Al3Ag (space group Pm-3m), on the lattice of Pt3Ag | SCAN | DOS within ~0.2 eV of EF: 0.337 states/eV per atom | average Fermi velocity: 12.75 10⁵ m/s
Al3P2As (space group Imm2) | MACE-MPA-0 (machine-learned potential) | volume per atom: 21.5 Å^3/atom
Co (space group I4/mmm) | PBE | DOS within ~0.2 eV of EF: 1.244 states/eV per atom | average Fermi velocity: 3.614 10⁵ m/s | degree of spin polarisation around EF: -76.85 % | largest single-site spin moment (m_max): 1.778 μ_B; vs observed: Co (P63/mmc): ordered moment = 1.71 μB (powder, for Co)
Co4GeSi3 (space group R3), +2% biaxial strain in the (10-10) plane | PBEsol | volume per atom: 11.2 Å^3/atom
ZrTaC2 (space group P4/mmm) | PW91 | DOS within ~0.2 eV of EF: 0.289 states/eV per atom | average Fermi velocity: 7.356 10⁵ m/s
AuFe (space group R-3m), on the lattice of NiFe | SCAN | magnetic moment per atom: 1.35 μB per atom
zinc silicon nitride (space group P3m1), at 6 GPa | r²SCAN0 | calculated VBM–CBM gap: 3.03 eV
In2SbAs (space group P-4m2), +1.5% uniaxial strain along [001] | MACE-MPA-0 (machine-learned potential) | volume per atom: 32.9 Å^3/atom